1. Co-Pd-In-Bi compound Co3Pd3In2Bi2 [No. 25], (010) plane strained biaxially by -1%: PBEsol net spin moment 0.3 μB/atom
2. silver calcium oxide Ag2CaO2 [No. 15]: revPBE bulk modulus 39 GPa
3. ruthenium palladium nickel silicide RuPdNi2Si4 [No. 6]: SevenNet-l3i5 (machine-learned potential) (remark: doubtful: it relaxed to a cell whose proportions differ from the given one's by over 8%) isotropic shear modulus μ (Hill approximation) 46.99 GPa, Hill-averaged Young's modulus 128.9 GPa
4. B1 lithium chloride: PBEsol (remark: without LO-TO splitting) maximum zone-center phonon frequency (no LO-TO splitting) 207 cm^-1; vs experimental value: LiCl (Fm-3m): highest zone-centre phonon = 201 cm⁻¹ (film, far-infrared transmission)
5. Li2CdSiSe4 [No. 82], (001) plane strained biaxially by +2.4%: HSE06@PBE theoretical min. direct gap 3.324 eV
6. LiInSeTe [No. 24], (001) plane strained biaxially by +1.5%: PBE electron band mass 0.21 mₑ
7. CoNiSi4 [P4/mmm], +1% biaxial strain in the (001) plane: PBE out-of-plane strain normal to (001) -1.115 %
8. ordered CdS0.5Se0.5 [No. 115], (110) plane strained biaxially by -1.5%: mBJ theoretical min. direct gap 2.089 eV
9. ordered In0.75Ga0.25Se0.75S0.25 [No. 156], at 8 GPa: GW (G0W0 from PBE) theoretical energy band gap 1.2 eV
10. 8H-ZnS [P63mc], -3% biaxial strain in the (0001) plane, other dimensions held: PBE mean nearest-neighbour (NN) spacing 2.306 Å, d_min(Zn–first shell) 2.306 Å, longest Zn–X distance (X = first-shell neighbor) 2.321 Å
11. HfSnGe4Si2O16 [Cm], -3% biaxial strain in the (100) plane: HSE06@PBE theoretical energy band gap 4.7 eV
12. tin zirconium oxide SnZrO3 [No. 160], (0001) plane strained biaxially by +0.5%: PBE+D3(BJ)-ATM strain-induced change in total energy 0.607 meV/atom, mean in-plane stress (negative in compression) 1.312 GPa
13. TaW4CN4 [No. 187], (0001) plane strained biaxially by +2%: PBE volume 11 A^3/atom
14. hafnium tin telluride HfSnTe4 [No. 74]: MACE-MPA-0 (machine-learned potential) bulk modulus 19 GPa
15. MoReS3Se, 2D slab, uniaxially strained by +1.5% along a shortest lattice vector: PBE (remark: doubtful) work function 4.6 eV
16. fluorite-type cobalt disilicide [No. 225], uniaxially strained by +3% along [110], zero transverse strain: LDA mean nearest-neighbour (NN) spacing 2.297 Å, d_min(Co–first shell) 2.297 Å, longest Co–X distance (X = first-shell neighbor) 2.317 Å
17. fluorite PrO2, at 4 GPa: HSE03 net spin moment 0.3 μB/atom
18. layered hexagonal aluminium nitride [No. 194], (10-10) plane strained biaxially by -1.5%: r2SCAN lowest zone-center optical phonon frequency (negative if imaginary) 340.6 cm^-1, relative permittivity ε_r (electronic contribution, averaged over directions) 4.276, zero-frequency electronic refractive index (directional average) 2.068; vs experimental value: unstrained AlN (P63mc): electronic permittivity = 4.6, refractive index = 2.2
19. Mn3Pd3AsP2 [No. 174]: PBEsol density of states within about 0.2 eV of the Fermi energy 0.740 states/eV per atom, spin polarisation near the Fermi level -23.57 %, largest local magnetic moment (spin contribution) 3.268 μ_B
20. TiVSi4 [P21/m]: PET-MAD-S 1.6 (machine-learned potential) volume 13 A^3/atom
21. ordered Ta1.5Nb0.5O5 [No. 6], at 15 GPa: HSE06@PBE theoretical energy band gap 4.0 eV
22. orthorhombic tridymite (silicon(IV) oxide) [No. 20]: non-SCC DFTB (tight binding) volume 14 A^3/atom; vs experimental value: volume = 15.08 Å³/atom (diffraction)
23. ordered In0.25Ga0.25Al0.5Sb [No. 115], under uniaxial strain of -1% in the [110] direction: PET-OMAD-S+D3(BJ) (machine-learned potential) volume 29 A^3/atom
24. La-Y-Cr-Pb compound La2YCr2Pb7 [No. 65]: PBE unit-cell parameter a 4.897 Å, b 29.41 Å, cell parameter along the c axis 4.797 Å